Computed values

Experiment gives YZn (Pm-3m) a Debye temperature of 307 K (from the elastic constants, on a single crystal). Experiment gives unstrained YZn (Pm-3m) a C44 of 47.3 GPa (single crystal, single-crystal measurement).
Q: What does GGA-PBEsol give for YZn (Pm-3m) (on the lattice of YCu)?
A: The elastic constant C44 is 57.30 GPa, the Poisson's ratio (Hill average) is 0.308, the longitudinal speed of sound in a polycrystal is 4.723 km/s, the transverse speed of sound in a polycrystal is 2.489 km/s and the elastic Debye temperature is 304.4 K.

Q: What does GFN1-xTB (tight binding) give for Ag (Cmcm)?
A: The energy relative to the fcc structure is 48.92 meV/atom.

Task: estimate the GGA-PBE result for Na2VF6 (P-3m1) (remark: doubtful: the average over energy may be far from the value at the Fermi level itself, and can even change the other way).
Answer: density of states within about 0.2 eV of the Fermi level 0.602 states/eV per atom

Task: estimate the DFT-LDA result for GeF2 (Pnma) (+1.5% biaxial strain in the (001) plane).
Answer: mean electron effective mass 1.04 m_e